DFT results

[r2SCAN] Cd2Zn3InGa4As5S5 (Pmm2): cell volume per atom = 22.8 Å^3/atom
[HSE06+D3] BHS (P63mc): cell volume per atom = 12.1 Å^3/atom
[r2SCANh] NaAsP2S6 (P1): cell volume per atom = 24.3 Å^3/atom
[r2SCAN] In2SnS4 (Fd-3m): cell volume per atom = 25.7 Å^3/atom
[r2SCAN] Cs3AlO3 (C2/m): cell volume per atom = 22.8 Å^3/atom
[r2SCAN] Ag2BiZn2AlTe2O12 (I41/acd): cell volume per atom = 12.7 Å^3/atom
[r2SCAN] MgAl2SiAs4 (Cmcm): cell volume per atom = 24.2 Å^3/atom
[PBEsol] Sc4ZrP5 (P63/mmc): cell volume per atom = 18.0 Å^3/atom
[r2SCAN] In3O (P-3m1): cell volume per atom = 21.2 Å^3/atom
[r2SCAN] WSb2O6 (Cmce), spin-paired calculation: cell volume per atom = 14.3 Å^3/atom; vs measured: WSb2O6 (P-1): volume 14.04 Å³/atom (295 K, diffraction)
[r2SCAN] In3S4 (Fd-3m): cell volume per atom = 24.1 Å^3/atom; vs measured: volume 22.02 Å³/atom (diffraction)
[HSE06] CuBe30BSe32 (Pmm2): cell volume per atom = 17.1 Å^3/atom
[r2SCAN] Hf3S4 (Pnnm): cell volume per atom = 18.8 Å^3/atom
[r2SCAN] Mg2W3O8 (P213): cell volume per atom = 11.8 Å^3/atom
[r2SCAN+rVV10] Pb4Te2SeS (R-3m): cell volume per atom = 30.8 Å^3/atom
[r2SCAN+rVV10] Cu4Se3S (P63/mmc): cell volume per atom = 18.7 Å^3/atom
[r2SCAN] sodium metaborate (R-3c): cell volume per atom = 17.4 Å^3/atom
[r2SCAN+U] Cs3KFeCrO8 (P3m1): cell volume per atom = 20.2 Å^3/atom
[r2SCAN] Ba2Mn3GaAs4 (C222): cell volume per atom = 23.5 Å^3/atom
[r2SCAN] MgAl2Ti3O10 (Amm2): cell volume per atom = 10.8 Å^3/atom
[r2SCAN] Ac2Ti2O7 (Cmc21): cell volume per atom = 13.3 Å^3/atom
[r2SCAN+rVV10] W4Al3B4 (P42/nmc): cell volume per atom = 11.3 Å^3/atom
[r2SCAN] α-zirconium: cell volume per atom = 23.5 Å^3/atom; vs measured: volume 23.28 Å³/atom (diffraction)
[r2SCAN] titanium dioxide-II (Pbcn): cell volume per atom = 10.2 Å^3/atom; vs measured: TiO2 (P42/mnm): volume 10.41 Å³/atom (diffraction)